Calculated properties

- (100)-oriented Nb1 O4 Ti1 surface in I-4m2, tetragonal, film thickness 5.9 Å: DFT (PBE) work function 3.71 eV
- TiAl4 in Immm, (001) surface, 21.1 Å film: DFT (PBE) density of states within about 0.2 eV of the Fermi level 0.779 states/eV per atom
- chalcopyrite AgInSe2: r2SCAN meta-GGA theoretical widest gap near the Fermi level 0.374 eV, theoretical gap between filled and empty levels 0.374 eV [experiment: band gap 1.18 eV]
- (100)-oriented alpha-cristobalite SiO2 surface in P4_32_12, tetragonal, film thickness 7.6 Å: DFT-LDA theoretical smallest direct gap 5.372 eV [experiment: bulk SiO2 (P42/mnm): optical gap 8.75 eV (single crystal, 290 K, optical absorption threshold)]
- (10-10)-oriented Pb1 S1 Se1 Zn1 surface in P6_3mc, hexagonal, film thickness 3.4 Å: DFT (PBE) surface energy 0.22 J/m²
- (110)-oriented Si-II surface, film thickness 11.9 Å: PET-OMat-S (machine-learned potential) surface energy 1.08 J/m² [experiment: Si (Fd-3m): surface energy 1.81 J/m² (single crystal, (110) face, double cantilever beam)]
- Al2PAs in R3m, Se substituting for P, 1 in 7: SevenNet-l3i5 (machine-learned potential) substitution energy -0.09 eV
- Ge5Si in Cm, neutral Ge vacancy (next to 4 Ge), under +1% of biaxial strain in the (001) plane, 30-atom cell: DFT (PBEsol) theoretical gap between filled and empty levels 0.000 eV
- (11-20)-oriented Lu1 Rb1 Se2 surface in R-3m, rhombohedral, film thickness 6.2 Å: PBE+D3(BJ) electron affinity 2.43 eV
- B1 In1 P2 in R3m, rhombohedral, Si-on-P substitution (Si_P) (4-fold site), sublattice concentration 1/14: vdW-DF density of states within about 0.4 eV of the Fermi level 0.163 states/eV per atom
- (110)-oriented zinc-blende GaP surface, film thickness 7.8 Å: DFT (PBEsol) theoretical band gap 1.22 eV [experiment: GaP (F-43m): band gap 2.2 eV (p-type)]
- CaMg in Cmmm: PBE+D3 density of states within about 0.2 eV of the Fermi level 0.670 states/eV per atom